| crystal | symmetry | method | volume [Å³/atom] | experiment |
|---|---|---|---|---|
| CsLi(BF4)2 | R-3 | HSE | 14.9 | - |
| LiMnFeO3 | C222 | r2SCAN+U | 11.7 | - |
| MgPtAs | F-43m | r²SCAN | 18.5 | - |
| K4CuO4 | I-4 | r²SCAN | 19.7 | - |
| sodium hexafluorophosphate | R-3 | r2SCAN0 | 12.7 | NaPF6 (Fm-3m): volume 13.79 Å³/atom (diffraction) |
| K3NiO2(O2) | P-1 | r2SCAN+U | 17.1 | - |
| Cs2(BF4)Cl | I4/mcm | r²SCAN | 26.1 | - |
| MnCr2TiS6 | R3 | r²SCAN | 17.7 | - |
| alpha-tantalum hemicarbide | P-3m1 | r2SCAN+rVV10 | 13.7 | volume 13.77 Å³/atom (293 K, diffraction) |
| Li2YScSe4 | R-3m | HSE | 21.7 | - |
| Cr2O3F | Pc | r2SCAN+U | 10.0 | - |
| LiLaS2 | I-4m2 | HSE | 21.9 | - |